First-principles data

LDA predicts that Ti3V2C2N3 (space group R3m) (+5.4% shear strain between [0001] and [1-100]) has a computed Eg of 0.0 eV.
PBEsol predicts that Zn2SeTe (space group P-4m2) has a density of 5.575 g/cm^3, a mean NN distance of 2.507 Å, a unit-cell parameter a of 4.149 Å, a c-axis lattice parameter of 5.836 Å and a mean bond length between the Zn site and its 4 nearest neighbours of 2.538 Å.
rVV10 gives ScSnGeSbSe5 (space group P3m1) (-2% biaxial strain in the (0001) plane) (remark: doubtful: the gap is so narrow that the bands may be inverted) an average electron effective mass of 0.57 m_0.
LDA predicts that Sr₂PbTiO₆ (space group No. 123) has an average electron effective mass of 0.22 m_0.
revTPSS predicts that TaNbO₅ (space group No. 107) (remark: doubtful: it includes the strain energy of another functional's geometry) has a heat of formation of -2.5 eV/atom.
PBE gives LiSbO2 (space group P4mm) (remark: doubtful: it includes the strain energy of another functional's geometry) a heat of formation of -1.4 eV/atom.
PBE+D3(BJ) gives Zn2SbBr (space group P3m1) a DOS within ~0.2 eV of EF of 0.157 states/eV per atom.
PET-OMAD-S (machine-learned potential) gives Sc₄Se₃Te₃ (space group No. 5) (shear strain of +2.4% between the [010] and [001] directions) a strain energy of 0.990 meV per atom and a shear stress of 0.566 GPa.
PBEsol predicts that ScGaAlN₃ (space group No. 107) ((001) in-plane biaxial strain of -3%, no out-of-plane cell relaxation) has a hole effective mass (harmonic mean over directions) of 0.265 m_0, a strain energy of 30.97 meV per atom and a mean in-plane normal stress in the tension-positive convention of -18.23 GPa.
PBEsol predicts that Fe4CoNi5 (space group P4/mmm) has a density of 8.965 g/cm^3, a mean NN distance of 2.451 Å, a unit-cell parameter a of 2.451 Å, a c-axis lattice parameter of 17.76 Å and a mean bond length between the Ni site and its 12 nearest neighbours of 2.471 Å.
PBEsol predicts that ZrSiC₂ (space group No. 186) has a heat of formation of 0.0 eV/atom.
PBE predicts that ZrTiN (space group No. 31) has a DOS within ~0.2 eV of EF of 0.509 states/eV per atom.
CHGNet 0.3.0 (machine-learned potential) predicts that MnZnOTe (space group No. 156) ((0001) plane strained biaxially by +1%) has a strain energy of 1.191 meV per atom and a mean in-plane normal stress in the tension-positive convention of 0.874 GPa.
PBE gives a two-dimensional structure of WTe₂ (isotropic in-plane strain of -0.8%) an ionization potential of 4.7 eV.
r2SCAN gives C40 TaSi₂ (space group No. 181) (+3% [11̄00] uniaxial strain, lateral dimensions fixed) a DOS within ~0.2 eV of EF of 0.323 states/eV per atom, a strain energy of 14.42 meV per atom and a uniaxial tensile stress (negative in compression) of 10.21 GPa.
HSE06@PBE gives Al2SiO5 (space group C2/c) a computed Eg of 7.8 eV. In experiments on Al2SiO5 (Pnma), the band gap is 9.1 eV (single crystal, XPS valence edge plus core-level electron energy loss onset).
PBEsol predicts that δ-TiCu (uniaxial [100] strain of +3.6%) has a V/N of 14 Å^3/atom. In the lab, unstrained TiCu (P4/mmm) shows a volume of 14.08 Å³/atom (diffraction).
HSE06 predicts that β-Si₃N₄ (space group No. 176) (initial structure: P63) has a computed minimum direct band gap of 5.936 eV. Experimentally, Si3N4 (cubic spinel, Fd-3m) has a band gap of 4.8 eV (powder, soft X-ray absorption and emission spectroscopy).
PBE+rVV10L predicts that MgZnO₂ (space group No. 166) has a hole effective mass (harmonic mean over directions) of 1.153 m_0.
PBEsol predicts that NaLaAg2Zn2 (space group Cm) has a V/N of 21 Å^3/atom.
vdW-DF-cx gives ZrTi₂VC₄ (space group No. 47) ((001) plane strained biaxially by -3.6%) a computed Eg of 0.0 eV.
PBEsol gives Mn₂SSe (space group No. 166) ((0001) plane strained biaxially by +1.5%) a computed Eg of 0.4 eV.
PBEsol predicts that C5Si7 (space group P3m1) (at 3 GPa) has a V/N of 12 Å^3/atom.
PBEsol predicts that zinc blende ZnS (space group No. 216) has an average ε∞ of 6.079, an isotropically averaged refractive index n(λ → ∞) of 2.466 and a birefringence (ne − no) of 0.000. As measured, it has an electronic permittivity of 5.13 (cubic) and a refractive index of 2.4 (cubic, at 632 nm, 298 K). As measured, ZnS (wurtzite, P63mc) has a size of the birefringence of 0.004 (single crystal, at 1400 nm).
PET-OMat-S (machine-learned potential) gives TiNiSi₂ (space group No. 123) ((001) plane strained biaxially by +1.5%) a min. optical phonon freq. at Γ (imag. as negative) of 82.56 cm-1.
GW (G₀W₀@PBE) gives CaCdZnS₃ (space group No. 156) a computed minimum direct band gap of 2.474 eV.
PBEsol gives BaSrZr₂O₆ (space group No. 160) a min. optical phonon freq. at Γ (imag. as negative) of -142.4 cm-1.
PBE gives BAlAsBi (space group P3m1) (on the lattice of BAlAsSb) (remark: without LO-TO splitting) a top zone-centre optical mode of 608 cm-1.
r2SCAN predicts that RuNi₃GeSi₃ (space group No. 146) has a heat of formation of -0.4 eV/atom.
r2SCAN gives Lu₄CoSn₈ (space group No. 25) ((001) plane strained biaxially by +0.5%) a maximum distance from Sn to its first-shell neighbors of 3.713 Å and a strain perpendicular to the (001) plane of -0.496 %.
mBJ gives hexagonal CdTe (space group No. 186) a computed minimum direct band gap of 1.888 eV. When CdTe (P63mc) is measured, the band gap is 1.47 eV (film, UV-Vis absorption).
HSEsol predicts that a two-dimensional structure of HfSSe has a computed Eg of 1.5 eV.